Ru2Ir3Co (Amm2) (-1% uniaxial strain along [100]) was studied in SevenNet-0 (machine-learned potential), where its volume per atom equals 13.8 Å3/atom.

Within HSE06, Lu3TiO (Pm-3m) is found to have a magnetic moment of 0.62 μB per atom.

Within HSE06, CaH2 (Fm-3m, no. 225) (-1% equibiaxial strain in (001)) is found to have a volume per atom of 13.1 Å3/atom. Measurements on unstrained CaH2 (Pnma) find a volume of 12.23 Å³/atom (293 K, diffraction).

Within r2SCAN, SrCu2O2 (I4_1/amd, no. 141) is found to have a computed energy band gap of 2.14 eV. As measured, it has a band gap of 3.2 eV (p-type).

Within LDA+SOC, Bi2RuScO6 (P4/mmm) is found to have a mean density of states in a window of roughly ±0.2 eV centred on EF of 0.577 states/eV per atom and a largest single-site spin moment (m_max) of 0.038 μB.

Within r2SCAN, ordered Ge0.6Sn0.4S0.4Te0.6 (R3m, no. 160) (remark: doubtful: the gap is so narrow that the bands may be inverted) is found to have a reciprocal of the direction-averaged inverse hole effective mass of 0.446 mₑ.

Within PET-OMat-S (machine-learned potential), ordered Sr2.5Ca0.5Mg2 (P4/mmm, no. 123) is found to have a frequency of the lowest Γ-point optical mode (negative values denote imaginary frequencies) of 35.29 cm^-1.

Within LDA, CrTiNbN3 (P3m1) (+2.25% biaxial strain in the (10-10) plane) is found to have a mean density of states in a window of roughly ±0.2 eV centred on EF of 0.522 states/eV per atom, an electron spin polarization in an energy window around EF of 10.71 % and a largest single-site spin moment (m_max) of 2.151 μB.

Ir2ZnGa (Fm-3m, no. 225) was studied in r2SCAN, where its volume per atom equals 13.7 Å3/atom.

Ba3As2Sb (P-62m, no. 189) (-2.4% equibiaxial strain in (10-10)) was studied in r2SCAN, where its volume per atom equals 37.9 Å3/atom.

Within SevenNet-0+D3(BJ) (machine-learned potential), Hf4SnS5Se5 (P3m1, no. 156) is found to have a bulk modulus of 39 GPa.

PbCd3S3Se (R3m, no. 160) was studied in N12, where its volume per atom equals 27.9 Å3/atom.

Within PBEsol, Ni2AgS4 (P2/m, no. 10) (cell parameters taken from Pt2AgS4) is found to have a mean density of states in a window of roughly ±0.4 eV centred on EF of 0.491 states/eV per atom.

Within r2SCAN, PdSnTeSe3 (P2_1, no. 4) (uniaxially strained by -1% along [010]) is found to have an E(ε) − E(0) of 0.529 meV/atom and a uniaxial normal stress (compression negative) of -0.659 GPa.

Within HISS, Y2NiZn (P4/mmm) is found to have a mean density of states in a window of roughly ±0.2 eV centred on EF of 0.530 states/eV per atom, a mean carrier speed at the Fermi energy of 5.102 10⁵ m/s, a shear modulus (VRH average) of 33.02 GPa, a Hill Young's modulus EH of 86.23 GPa, an elastic stiffness coefficient c11 of 126.8 GPa and an elastic stiffness coefficient c12 of 49.37 GPa.

K3Rb2AuO2Te (P-4m2, no. 115) was studied in SevenNet-0 (machine-learned potential), where its volume per atom equals 32.4 Å3/atom.

tetragonal KNbO3 ([110]–[001] shear strain: +3.6%) was studied in GW (G0W0@r2SCAN), where its computed minimum vertical band gap equals 4.539 eV.

Within r2SCAN, KTlO (C2/m, no. 12) (uniaxially strained by +0.8% along [100]) is found to have a reciprocal of the direction-averaged inverse hole effective mass of 1.550 mₑ, an E(ε) − E(0) of 0.060 meV/atom and a uniaxial normal stress (compression negative) of 0.230 GPa.

MnLa2C2 (I4/mmm, no. 139) was studied in MACE-MPA-0 (machine-learned potential), where its elastic stiffness coefficient c44 equals 48.07 GPa, its Poisson's ratio (Hill) equals 0.250, its longitudinal wave speed cL in a polycrystal equals 4.787 km s⁻¹, its transverse wave speed cT in a polycrystalline solid equals 2.763 km s⁻¹ and its Debye temperature ΘD from the average sound velocity equals 337.0 K.

TiS (P63/mmc) was studied in r2SCAN, where its volume per atom equals 14.8 Å3/atom. Measurements on it find a volume of 15.18 Å³/atom (diffraction).

ordered Zn0.25Hg0.75S0.25Te0.75 (R3m, no. 160) was studied in SevenNet-0 (machine-learned potential), where its formation energy per atom equals -0.23 eV atom⁻¹.

ZnN6 (C2) (-1% biaxial strain in the (001) plane) was studied in r2SCAN, where its reciprocal of the direction-averaged inverse hole effective mass equals 1.642 mₑ, its E(ε) − E(0) equals 0.904 meV/atom and its average of the two in-plane principal stresses (tension taken as positive) equals -0.549 GPa.

CeIrAl4Ga2 (P4/mmm, no. 123) ([110]–[001] shear strain: +2.25%) was studied in optB88-vdW, where its computed energy band gap equals 0.00 eV.

B4P3As (I-42m) was studied in GFN1-xTB (tight binding) (remark: without LO-TO splitting), where its ω_max(Γ) equals 763 cm^-1.

C28H16S2 (P2_1/c, no. 14) (at 3 GPa) was studied in HSE06+D3(BJ) (remark: without LO-TO splitting), where its ω_max(Γ) equals 3328 cm^-1.

TaSi7C3Ge5 (R3m) was studied in r2SCAN, where its ρ equals 4.676 g/cm³, its average nearest-neighbor distance equals 2.128 Å, its a-axis lattice constant equals 3.616 Å, its c-axis length equals 73.08 Å and its average distance from the Ta site to its 3 nearest neighbors equals 2.158 Å.

Pb3Ge5 (R3m, no. 160) was studied in WC, where its mean density of states in a window of roughly ±0.2 eV centred on EF equals 0.376 states/eV per atom.

Within optB86b-vdW, La3AsS3 (P21/m) (+1.6% uniaxial strain along [001]) is found to have a computed energy band gap of 0.38 eV.

Within PET-MAD-S 1.6 (machine-learned potential), Hf2VB6 (P6/mmm) is found to have a volume per atom of 9.3 Å3/atom.

Within HSE06, LaSn (Pm-3m, no. 221) is found to have a formation energy per atom of -0.71 eV atom⁻¹.

Within PET-OMat-S (machine-learned potential), TaWV2C4 (C2/m) (remark: without LO-TO splitting) is found to have an ω_max(Γ) of 694 cm^-1.

Within PET-OMat-S (machine-learned potential), Ca3HgO (Pm-3m, no. 221) (cell parameters taken from Ca3ZnO) is found to have a shear modulus (VRH average) of 27.25 GPa, a Hill Young's modulus EH of 69.83 GPa, an elastic stiffness coefficient c11 of 74.33 GPa, an elastic stiffness coefficient c12 of 42.62 GPa, an elastic stiffness coefficient c44 of 39.16 GPa and a Poisson's ratio (Hill) of 0.281.